QSGW predicts that CaInCl3 (space group R3m, no. 160) has a calculated min. direct gap of 6.728 eV.

DD-PBE0 gives CsNa2TaSe4 (space group I-42m) a calculated min. direct gap of 3.465 eV.

optB88-vdW gives C10H8Br2F2Sb2Pt (space group P-1) a calculated min. direct gap of 0.563 eV.

Measurements on Cu3N (Pm-3m) find a smallest direct gap of 2.15 eV (film, deposited in pure N2 at 5.0 Pa, Tauc plot). B3LYP predicts that cubic cuprous nitride has a calculated min. direct gap of 2.380 eV.

DFT-HSE06 predicts that ScGa2BN4 (space group R3m, no. 160) has a calculated min. direct gap of 3.454 eV and a reciprocal of the direction-averaged inverse hole effective mass of 0.617 m0.

Experimentally, Cu3AsS4 (I-42m) at ambient pressure has a band gap of 1.2 eV. v2-sregTM gives Cu3AsS4 (space group I-42m, no. 121) (under an applied pressure of 4.5 GPa) (remark: doubtful: the gap is so narrow that the bands may be crossed or inverted) a calculated min. direct gap of 0.228 eV.

optB88-vdW gives Cd2ZnWO6 (space group P2_1/c, no. 14) ([001]–[010] shear strain: +4.5%) a calculated min. direct gap of 2.491 eV.

DFT-PBEsol predicts that ordered GeS0.2Te0.8 (space group C2/m, no. 12) (remark: doubtful: the gap is so narrow that the bands may be crossed or inverted) has a calculated min. direct gap of 0.154 eV.